Simulation summary

With r²SCAN+rVV10, we obtain for Ge4AsPS4 in C2/m, No. 12 a volume per atom of 21.5 Å^3/atom.

With DFT-PBE, we obtain for LuSc3O6 in C2/c, No. 15 a volume per atom of 13.4 Å^3/atom.

Calculations on aluminum phosphide (AlP) in Cmc2_1, No. 36 with hybrid DFT (HSE06) yield a volume per atom of 21.1 Å^3/atom.

With DFT (r2SCAN), we obtain for Be2MnO3 in Cc a volume per atom of 8.5 Å^3/atom.

Calculations on Na2MgGeO4 in Pc, No. 7 with r²SCANh yield a volume per atom of 13.2 Å^3/atom.

Calculations on Zr4NiZn in I422, No. 97 with DFT (r2SCAN) yield a volume per atom of 19.1 Å^3/atom.

Calculations on CoBe5 in P-3m1, No. 164 with DFT (r2SCAN) yield a volume per atom of 8.2 Å^3/atom.

Calculations on Ca2As in I4/mmm, No. 139 with DFT (r2SCAN) yield a volume per atom of 27.3 Å^3/atom.

Calculations on CuMnF4 in C2/m, No. 12 with r²SCAN+U yield a volume per atom of 11.5 Å^3/atom.

Calculations on lithium magnesium borate (LiMgBO3) in C2/c, No. 15 with PBE0 yield a volume per atom of 9.4 Å^3/atom.

With DFT (r2SCAN), we obtain for yttrium borate (YBO3) in Pnma, No. 62 a volume per atom of 10.7 Å^3/atom. When YBO3 (Cmcm) is measured, the volume is 10.89 Å³/atom (diffraction).

With DFT (r2SCAN), we obtain for B2 PdCu in Pm-3m, No. 221 a volume per atom of 13.2 Å^3/atom. In the lab, it shows a volume of 13.34 Å³/atom (diffraction).

Calculations on Tm3Pt4Al4 in Immm, No. 71 with DFT-PBE yield a volume per atom of 18.8 Å^3/atom.

Calculations on ilmenite-type lithium tantalate with DFT-PBE yield a volume per atom of 11.6 Å^3/atom. In the lab, LiTaO3 (R3c) shows a volume of 10.57 Å³/atom (293 K, diffraction).

With DFT (r2SCAN), we obtain for HfIr in Cmcm, No. 63 a volume per atom of 17.8 Å^3/atom.

With DFT-PBE, we obtain for K2ZrS3 in Cmc2_1, No. 36 a volume per atom of 29.8 Å^3/atom.